Compound & Symmetry & Case & Theory & Remark & Result & measured \\
\hline
TlCuS & P4/nmm & sheet, 1 layer & HSEsol & - & computed lowest direct band-gap energy E$_{dir}$ 1.623 eV & - \\
AlNbCN & P3m1 & neutral Al vacancy, 36-atom cell & PBEsol & - & electronic density of states near the Fermi level (within about 0.4 eV) 0.368 states/eV per atom & - \\
NiRuTi$_{2}$Sb$_{2}$ & No. 122 & - & r2SCAN & - & electron effective mass m* 0.99 mₑ & - \\
Y$_{8}$Ca & No. 139 & (110)-oriented surface, film thickness 22.6 Å & r2SCAN+SOC & - & vacuum work function 2.77 eV & - \\
gahnite (Al$_{2}$ZnO$_{4}$) & - & substitutional Ag on the Zn site (Ag$_{Zn}$), 1 of 8 replaced & r2SCAN & - & cell parameter a 8.117 Å; avg. dopant–NN distance (4 neighbors) 2.093 Å; change in cell volume per atom 1.427 % & - \\
ZnSn$_{2}$O$_{3}$ & No. 59 & neutral vacancy on the O sublattice (V$_{O}$) (next to 2 Sn and 2 Zn), calculated in a cell of 24 atoms & DD-r2SCANH & - & computed largest E$_{g}$ near the Fermi energy 1.206 eV; computed energy gap between occupied and unoccupied states 1.206 eV & - \\
AlMo$_{4}$GeC$_{2}$ & No. 187 & neutral vacancy on the Mo sublattice (V$_{Mo}$) (site 1 of 2), 32-atom supercell, referenced to the pure elements & PBEsol & - & E$_{f}$ 1.23 eV & - \\
SrMg2Pd & Cmcm & neutral Mg vacancy, 32-atom cell, from the pure elements & BEEF-vdW & doubtful: it includes the strain energy of another functional's geometry & E$_{f}$ 1.08 eV & - \\
CoFeTaTi & No. 216 & (110)-oriented surface, film thickness 4.2 Å & PBEsol & - & electronic density of states near the Fermi level (within about 0.2 eV) 1.000 states/eV per atom; highest spin moment of any atom 0.000 Bohr magnetons & - \\
Rb4SSe & P4/mmm & (101) surface, 18.0 Å film & PET-OMat-S+D3(BJ) (machine-learned potential) & - & E$_{surf}$ 0.24 J/m² & - \\
Ti$_{2}$NAs & No. 160 & (11$\bar{2}$0)-oriented surface, film thickness 6.3 Å & PBEsol & - & vacuum work function 4.00 eV & - \\
Cu$_{3}$AgSr$_{2}$As$_{4}$ & No. 115 & neutral vacancy on the Cu sublattice (V$_{Cu}$) (4-fold site), 30-atom supercell, referenced to the pure elements & HSE06 & doubtful: it includes the strain energy of another functional's geometry & E$_{f}$ 0.93 eV & - \\
Sn$_{2}$TeS$_{6}$ & No. 162 & 2D sheet, 2-layer & HSE06+D3 & - & E$_{vac}$ − E$_{CBM}$ 4.73 eV & - \\
CsBr$_{2}$ & No. 12 & - & HSE06 & - & average volume per atom 48.3 A^3/atom & - \\
Al$_{2}$Au$_{5}$Mg & No. 65 & - & r2SCAN & - & crystallographic density D$_{x}$ 13.23 g/cm³; mean distance to the closest neighbouring atom 2.764 Å; cell parameter a 6.348 Å; lattice parameter b 6.567 Å; cell parameter along the c axis 6.399 Å; mean nearest-neighbour (NN) distance of magnesium for a coordination number of 12 2.889 Å & - \\
Na2MgSnSe4 & I-4 & (100) surface, 10.3 Å film & PBEsol & - & ionization potential 5.85 eV & - \\
ordered Sn$_{0.0625}$Ge$_{0.0625}$Si$_{0.875}$ & No. 160 & neutral vacancy on the Si sublattice (V$_{Si}$) (site 14 of 14), 48-atom supercell, referenced to the pure elements & PET-OMat-S (machine-learned potential) & - & E$_{f}$ 0.95 eV & - \\
NiIrO$_{4}$ & No. 109 & (110)-oriented surface, film thickness 4.4 Å & LDA & - & electronic density of states near the Fermi level (within about 0.2 eV) 0.708 states/eV per atom; spin polarization P close to the Fermi level -4.69 %; highest spin moment of any atom 0.261 Bohr magnetons & - \\
Sn$_{7}$Si$_{5}$ & No. 6 & substitutional Mn on the Si site (Mn$_{Si}$) (site 4 of 5), 1 of 10 replaced & LDA & doubtful: the moment doesn't fit the electron count, so bands are partly filled on this k-mesh & total magnetization of the cell 3.606 Bohr magnetons; highest spin moment of any atom 4.099 Bohr magnetons & - \\
TaSnO$_{3}$ & No. 5 & (100)-oriented surface, film thickness 10.3 Å & r2SCAN+D3(BJ)-ATM & - & E$_{surf}$ 0.84 J/m² & - \\
GaNi$_{6}$Fe & No. 123 & neutral vacancy on the Ni sublattice (V$_{Ni}$) (next to 4 Ga and 8 Ni), 32-atom supercell, referenced to the pure elements & PET-OMat-S (machine-learned potential) & - & E$_{f}$ 1.19 eV & - \\
Pb4SnSeTe4 & R-3m & - & r2SCAN+rVV10 & - & computed largest E$_{g}$ near the Fermi energy 0.630 eV; computed energy gap between occupied and unoccupied states 0.630 eV & - \\
Ga$_{4}$ZnPt$_{3}$Y$_{2}$ & No. 21 & substitutional Au on the Pt site (Au$_{Pt}$) (4-fold site), 1 of 9 replaced & r2SCAN & - & cell parameter a 5.875 Å; lattice parameter b 5.891 Å; cell parameter along the c axis 10.66 Å; avg. dopant–NN distance (4 neighbors) 2.591 Å; change in cell volume per atom 0.662 % & - \\
InSb$_{2}$S$_{4}$Cl & No. 12 & - & SOGGA11 & - & computed bandgap energy 1.53 eV & band gap = 1.8 eV (UV-vis diffuse reflectance) \\
CoTa$_{2}$ & No. 140 & substitutional Bi on the Ta site (Bi$_{Ta}$), 1 of 16 replaced & HSE06 & - & ΔE$_{sub}$ 1.52 eV & - \\
GaP & - & - & TASK & - & computed largest E$_{g}$ near the Fermi energy 2.352 eV; computed energy gap between occupied and unoccupied states 2.352 eV & band gap = 2.25 eV (zincblende, indirect) \\
InTlF$_{3}$ & No. 12 & (010)-oriented surface, film thickness 4.4 Å & LDA & doubtful: it includes the strain energy of another functional's geometry & E$_{surf}$ 0.42 J/m² & - \\
Al$_{4}$Cr$_{3}$ & No. 139 & (100)-oriented surface, film thickness 6.0 Å & AM05 & doubtful: the cells may be in different spin or electronic states, so their differences needn't come from the stated change & electronic density of states near the Fermi level (within about 0.2 eV) 0.570 states/eV per atom; spin polarization P close to the Fermi level -4.13 % & - \\
TaZr$_{2}$Se$_{5}$Te & No. 8 & 2D sheet, 2-layer & rev-vdW-DF2 & - & electronic density of states near the Fermi level (within about 0.2 eV) 0.396 states/eV per atom & - \\
monoclinic As$_{2}$Se$_{3}$ & No. 14 & substitutional Bi on the Se site (Bi$_{Se}$) (site 2 of 3), 1 of 24 replaced & r2SCAN+rVV10 & - & total magnetization of the cell 1 Bohr magnetons; highest spin moment of any atom 0.326 Bohr magnetons & - \\
α-PbO2-type GeO$_{2}$ & - & substitutional Au on the Ge site (Au$_{Ge}$), 1 of 16 replaced & HSE06 & - & computed largest E$_{g}$ near the Fermi energy 2.133 eV; computed energy gap between occupied and unoccupied states 2.133 eV; total magnetization of the cell 1 Bohr magnetons; highest spin moment of any atom 0.424 Bohr magnetons & undoped GeO2 (amorphous): optical gap = 5.63 eV \\
Pb8S3Se4Te & P4/mmm & Br substituting for Se (site 2 of 2), 1 in 8 & LAK & doubtful & total magnetization of the cell 0.246 Bohr magnetons; highest spin moment of any atom 0.055 Bohr magnetons & - \\